PBEsol+D3(BJ) predicts that Sr₂Mg₄BiSb₃ in Amm2, No. 38 has a ΘD (elastic) of 177.6 K.

rVV10+SOC predicts that PbCdSe₂ in P4̄m2, No. 115 has a cell volume per atom of 35 Å³ per atom.

MACE-MPA-0 (machine-learned potential) predicts that Ba₂HfOS₃ in Immm, No. 71 has a cell volume per atom of 24 Å³ per atom.

HSE06 hybrid DFT predicts that MgPbCdSnTe4 in P2/m has a heat of formation of -0.5 eV/atom.

r2SCAN meta-GGA predicts that TlCdInI₅Br in P1, No. 1 has a me* of 0.79 m0.

PET-OMat-S (machine-learned potential) gives Ba2P in Pnnm a compression modulus of 22 GPa.

PET-OMat-S (machine-learned potential) gives Mg₂GeO₄ in Fddd, No. 70 (remark: without LO-TO splitting) a highest optical phonon frequency at Γ of 748 1/cm. Measurements on Mg2GeO4 (Fd-3m) find a highest zone-centre phonon of 777 cm⁻¹ (powder, Raman).

GW (G₀W₀@r²SCAN) predicts that KSnFI2 in P21/m (-3% biaxial strain in the (001) plane) has a calculated band gap Eg of 4.1 eV.

r2SCAN meta-GGA predicts that ordered LiTlS₀.₅Te₁.₅ in C2, No. 5 (remark: without LO-TO splitting) has a highest optical phonon frequency at Γ of 371 1/cm.

DFT-LDA gives Nb4S5Se3 in P3m1 a density of states within about 0.4 eV of the Fermi energy of 0.742 states/eV per atom.

MACE-MPA-0 (machine-learned potential) gives Ca₅B₃O₉F in Cm, No. 8 (ε_[010] = -0.75%, uniaxial) a cell volume per atom of 13 Å³ per atom. In the lab, unstrained Ca5B3O9F (Cm) shows a volume of 12.59 Å³/atom (diffraction).

TASK predicts that CsK₂Br₃ in Immm, No. 71 has a calculated lowest direct band-gap energy E_dir of 7.625 eV.

DFT (PBEsol) gives wurtzite ZnO in P63mc a min. optical phonon freq. at Γ (imag. as negative) of 88.53 1/cm, a direction-averaged lattice contribution to the thermal conductivity at 300 K of 47.63 W m⁻¹ K⁻¹, a κL (⊥ c, 300 K) of 45.83 W m⁻¹ K⁻¹, a lattice thermal conductivity in the c direction at 300 K of 51.23 W m⁻¹ K⁻¹ and a mean phonon thermal conductivity κph at 300 K, excluding phonon-isotope scattering of 52.79 W m⁻¹ K⁻¹. Experiment gives it a thermal conductivity of 60 W/(m K) (ceramic, 298 K, 0.5% porosity), a thermal conductivity of 60 W/(m K) (wurtzite, in the basal plane) and a thermal conductivity of 54 W/(m K) (single crystal, along c, 300 K).

r2SCAN meta-GGA gives MgFeF₆ in R3̄, No. 148 a maximum local spin moment of 3.391 μB.

MACE-MPA-0 (machine-learned potential) gives YInN₂ in I4̄2d, No. 122 a cell volume per atom of 17 Å³ per atom.

HSE06 hybrid DFT predicts that ScMnCuPt in F-43m has a density of states within about 0.2 eV of the Fermi energy of 0.448 states/eV per atom, a near-EF spin polarization of -3.03 % and a maximum local spin moment of 4.475 μB.

HSE06 hybrid DFT gives ordered BaMg₁.₅Cd₀.₅Sb₂ in C222, No. 21 a heat of formation of -0.8 eV/atom.

HSE06 hybrid DFT gives MgAlGaSnAs₄ in I4̄, No. 82 (pressurized to 2 GPa) a relative volume variation of -2.935 %.

HSE06 hybrid DFT predicts that LuAl₂N₃ in Imm2, No. 44 has a calculated band gap Eg of 3.3 eV.

DFT (PBEsol) gives KMg₄P₃ in P4/mmm, No. 123 a min. optical phonon freq. at Γ (imag. as negative) of 37.64 1/cm, a mean clamped-ion dielectric constant of 6.861 and an orientationally averaged refractive index in the long-wavelength limit of 2.619.

HSE06 hybrid DFT predicts that CsAg₂Cl₃ in Immm, No. 71 has a calculated band gap Eg of 3.1 eV.

TASK predicts that BaSrTiSe₄ in P2₁/m, No. 11 (remark: doubtful) has a directionally averaged hole effective mass (harmonic mean) of 0.831 m0.

PET-OMat-S (machine-learned potential) gives half-Heusler TiPdGe a polycrystalline shear modulus in the Voigt-Reuss-Hill approximation of 55.38 GPa, an isotropic Young's modulus in the Voigt–Reuss–Hill (VRH) scheme of 146.2 GPa, an elastic constant C11 of 181.4 GPa, an elastic constant C12 of 111.8 GPa, an elastic constant C44 of 75.59 GPa and a Poisson's ratio (Voigt–Reuss–Hill average) of 0.320.

DFT (PBEsol) predicts that SrSiN₂ in I4̄2d, No. 122 has a static dielectric constant of 15.

GW (G₀W₀@r²SCAN) predicts that ordered CuIn₀.₅Al₀.₅S₂ in I4̄2m, No. 121 has a calculated lowest direct band-gap energy E_dir of 1.267 eV.

DFT (PBEsol) predicts that Li₃TaS₄ in P4̄3m, No. 215 has a cell volume per atom of 27 Å³ per atom.

HSE06 hybrid DFT predicts that TeSe3O in P1 (+2% biaxial strain in the (010) plane, other dimensions held) (remark: doubtful: two programs disagree under PBEsol) has a shortest Te nearest-neighbour distance of 1.820 Å and a distance from Te to its farthest first-shell neighbor of 2.656 Å.

DFT (PBEsol) gives WPt₂Se₄Te₂ in C2/m, No. 12 a density of states within about 0.2 eV of the Fermi energy of 0.811 states/eV per atom.

PET-OMAD-S (machine-learned potential) predicts that ordered In₀.₇₅Al₀.₂₅P₀.₅As₀.₅ in Amm2, No. 38 (ε_[001] = +0.5%, uniaxial) has a cell volume per atom of 25 Å³ per atom.

r2SCAN meta-GGA predicts that ordered Ge₀.₃₇₅Si₀.₆₂₅ in R3m, No. 160 has a heat of formation of 0.0 eV/atom.

HISS gives TiPd₇ in Fm3̄m, No. 225 a compression modulus of 187 GPa.

r2SCAN meta-GGA gives ordered Al₀.₅Ga₀.₅NbO₄ in Cm, No. 8 a mass density of 4.692 g cm⁻³, a mean nearest-neighbour distance of 1.873 Å, an a-axis lattice constant of 12.30 Å, a lattice parameter b of 3.785 Å, a lattice constant c of 6.552 Å and a ∠(a, c) of the conventional cell of 107.8 °.